W3Nb2 (space group Fmmm), (010) surface, film 4.5 angstroms in thickness by DFT (PBE) → density of states within about 0.2 eV of the Fermi level 1.202 states/eV per atom
B2 AlCo, (110) surface, film 8.0 angstroms in thickness by DFT-LDA → density of states within about 0.2 eV of the Fermi level 0.690 states/eV per atom
TiSb2 (space group I4/mcm) by DFT (r2SCAN) (remark: doubtful) → density of states within about 0.2 eV of the Fermi level 0.252 states/eV per atom
C54 TiSi2 (space group Fddd), (100) surface, film 7.2 angstroms in thickness by DFT-LDA → density of states within about 0.2 eV of the Fermi level 0.663 states/eV per atom
MoSi2-type Ti2Zn (space group I4/mmm) by RPBE → density of states within about 0.2 eV of the Fermi level 0.977 states/eV per atom, mean Fermi velocity 2.739 10⁵ m/s
FeCo (space group Cmmm) by PBE+rVV10L → density of states within about 0.2 eV of the Fermi level 0.864 states/eV per atom, mean Fermi velocity 3.684 10⁵ m/s, spin polarisation near the Fermi level -62.24 %, largest spin moment on one atom 2.553 μB; vs observed: Fe0.5Co0.5 (alloy): ordered moment 2.9 μB (for Fe, neutron diffraction)
CuNi2 (space group I4/mmm), (100) surface, film 6.2 angstroms in thickness by DFT (PBEsol) → density of states within about 0.2 eV of the Fermi level 1.447 states/eV per atom, spin polarisation near the Fermi level -71.05 %, largest spin moment on one atom 0.680 μB
LaIr2Si2 (space group I4/mmm) by vdW-DF-cx → density of states within about 0.2 eV of the Fermi level 0.375 states/eV per atom
BeGeAs2 (space group R3m), (11-20) surface, film 5.8 angstroms in thickness by DFT (PBEsol) (remark: doubtful) → density of states within about 0.2 eV of the Fermi level 0.259 states/eV per atom
Ni2CoSi6 (space group P-3m1), (10-10) surface, film 6.6 angstroms in thickness by DFT (r2SCAN) → density of states within about 0.2 eV of the Fermi level 0.494 states/eV per atom
GaVSb (space group P3112) by DFT (PBEsol) → density of states within about 0.2 eV of the Fermi level 0.699 states/eV per atom, spin polarisation near the Fermi level 18.97 %, largest spin moment on one atom 0.310 μB
PdTiSi2 (space group P21/m), (010) surface, film 7.0 angstroms in thickness by DFT (PBEsol) → density of states within about 0.2 eV of the Fermi level 0.619 states/eV per atom
ordered Sc0.5In0.5N, (110)-cut slab, ~9 Å slab cut parallel to {100} of the cubic parent structure, with Ga occupying the outermost Sc sites by DFT (PBEsol) (remark: doubtful) → density of states within about 0.2 eV of the Fermi level 0.072 states/eV per atom
C54 TiGe2 by optB88-vdW → density of states within about 0.2 eV of the Fermi level 0.367 states/eV per atom
Ni3S2, (10-11) film, about 12 Å thick, with Ga for the outermost Ni by AM05 → density of states within about 0.2 eV of the Fermi level 0.455 states/eV per atom
NiCoSi4, (11-20)-cut slab, ~9 Å slab cut parallel to {110} of the cubic parent structure, with Ir occupying the outermost Co sites by DFT (PBEsol) → density of states within about 0.2 eV of the Fermi level 0.336 states/eV per atom
CuO (space group P63mc), (10-10) surface, film 10.6 angstroms in thickness by DFT (PBEsol) → density of states within about 0.2 eV of the Fermi level 1.068 states/eV per atom
PtCu4 (space group Immm), (001) surface, 6.6 Å film by DFT (PBE) → density of states within about 0.2 eV of the Fermi level 0.458 states/eV per atom
Tl2WCl6 (space group Fm-3m), (110) surface, 7.1 Å film by DFT (PBE) → density of states within about 0.2 eV of the Fermi level 1.297 states/eV per atom
TiRhCoAl (space group P4mm), (110) surface, 8.5 Å film by RPBE (remark: doubtful) → density of states within about 0.2 eV of the Fermi level 0.359 states/eV per atom
W2RuZr3Si3, (010)-cut slab, film thickness ca. 12 Å, Miller–Bravais indices {10-10} in the hexagonal parent, Ti substitution at the outermost Si positions by revPBE → density of states within about 0.2 eV of the Fermi level 0.883 states/eV per atom
hexagonal close-packed Ru, (0001) surface, film 10.7 angstroms in thickness by RPBE → density of states within about 0.2 eV of the Fermi level 1.222 states/eV per atom
NiFeMn (space group I4mm) by DFT (PBEsol) (remark: doubtful) → density of states within about 0.2 eV of the Fermi level 1.217 states/eV per atom, mean Fermi velocity 2.599 10⁵ m/s, spin polarisation near the Fermi level -16.26 %, shear modulus (Hill average) 127.1 GPa, Young's modulus (Hill average) 319.2 GPa, elastic constant C11 460.4 GPa; vs observed: NiFeMn (alloy, Fm-3m): shear modulus 76.1 GPa (293 K)
VHfSe4 (space group P2/m), 2D form, layer number N = 1 by PBE+D3(BJ) → density of states within about 0.2 eV of the Fermi level 0.441 states/eV per atom, spin polarisation near the Fermi level 78.44 %, largest spin moment on one atom 1.196 μB
Hf4CN (space group Cmmm), (100) surface, film 11.4 angstroms in thickness by DFT (PBEsol) → density of states within about 0.2 eV of the Fermi level 0.668 states/eV per atom
NiCoB2 (space group Amm2), (010) surface, film 8.8 angstroms in thickness by DFT-LDA → density of states within about 0.2 eV of the Fermi level 0.534 states/eV per atom
theta-CuAl2 (space group I4/mcm), (101) surface, film 7.5 angstroms in thickness by DFT (PBE) → density of states within about 0.2 eV of the Fermi level 0.360 states/eV per atom
ZrBeB, (11-20)-cut slab, ~8 Å thick, indexed on the ordered crystal's axes, outermost Be replaced by Mg by DFT-LDA → density of states within about 0.2 eV of the Fermi level 0.520 states/eV per atom
Ga2NAs (space group R3m) by DFT (PBE) → density of states within about 0.2 eV of the Fermi level 0.128 states/eV per atom
CoZn (space group P6/mmm), (10-10) surface, 7.1 Å film by DFT (PBE) → density of states within about 0.2 eV of the Fermi level 0.933 states/eV per atom, spin polarisation near the Fermi level -66.97 %, largest spin moment on one atom 1.559 μB
InGaBi2 (space group P-4m2), (001) surface, 19.2 Å film by DFT (PBEsol) (remark: doubtful) → density of states within about 0.2 eV of the Fermi level 0.277 states/eV per atom
Ti2LiO4 (space group Imm2), (010) surface, film 10.0 angstroms in thickness by r2SCAN+D3(BJ) (remark: doubtful) → density of states within about 0.2 eV of the Fermi level 0.100 states/eV per atom